First-principles data

At the r²SCAN level, monoclinic NaZnBi₆ (C2/m) shows a volume per atom of 32.9 Å³ per atom.
According to r²SCAN, orthorhombic Th₃Ga₂S₂ (Immm) has a volumetric mass density of 8.40 g/cm³, an energy above the convex hull of competing phases of 286 meV/atom, an E_coh of 5.40 eV atom⁻¹ and a Fermi-level density of states of 0.56 per eV per atom.
At the r2SCAN+rVV10 level, tetragonal HgCdZn₂Te₄ (I-42m) shows a formation energy per atom of -0.42 eV atom⁻¹.
According to r2SCAN+DMFT at 600 K with a fixed double counting, orthorhombic V₁₂Fe₅B₂ (Cmmm) (double counting: fixed, bands: r2scan, kelvin: 600) has a magnetic-ion share of the DMFT DOS at the gap edge where that share is smaller (0 if gapless or if a wide band sets the gap) of 0.00 %.
According to r²SCAN, hexagonal tantalum carbide (TaC) (P6₃/mmc) (treated as non-magnetic) has a bulk modulus B0 of 339 GPa. Measurements on TaC (Fm-3m) find a bulk modulus of 330 GPa (298 K, isothermal).
At the r2SCAN+rVV10 level, monoclinic RuSi₂O₇ (P2₁/c) shows a magnetization M of 0.00 μ_B/atom.
According to r²SCAN, rhombohedral Hf₂Mn₃Co (R-3m) (remark: the magnetic order is undecided) has a maximum atomic magnetic moment μ_max of 3.03 Bohr magnetons, a saturation magnetisation μ_0M_s of 1.01 T, an unsigned degree of spin polarisation at EF of 21 % and an energy of the lowest non-ferromagnetic order relative to the ferromagnetic state of 1 meV per magnetic atom.
According to r2SCAN+rVV10, monoclinic MnGeSi₂N₅ (Cm) has a maximum atomic magnetic moment μ_max of 2.96 Bohr magnetons, a saturation magnetisation μ_0M_s of 0.00 T and an energy of the lowest non-ferromagnetic order relative to the ferromagnetic state of -368 meV per magnetic atom.
At the r2SCAN+rVV10 level, monoclinic CrNbRuSe₆ (Pc) shows a volumetric mass density of 6.47 g/cm³, an energy above the convex hull of competing phases of 54 meV/atom, an E_coh of 4.42 eV atom⁻¹ and a Fermi-level density of states of 0.09 per eV per atom.
At the r2SCAN+rVV10 level, cubic thallium antimonide (TlSb) (F-43m) shows a volume per atom of 36.9 Å³ per atom. Measurements on TlSb (Pm-3m) find a volume of 28.76 Å³/atom (diffraction).
According to HSE06, hexagonal CoMoN₂ (P6₃/mmc) has a calculated VBM–CBM gap of 1.02 eV.
According to r²SCAN, orthorhombic Al₂Si (Imma) has a volumetric mass density of 2.60 g/cm³, an energy above the convex hull of competing phases of 54 meV/atom, an E_coh of 3.90 eV atom⁻¹ and a Fermi-level density of states of 0.26 per eV per atom.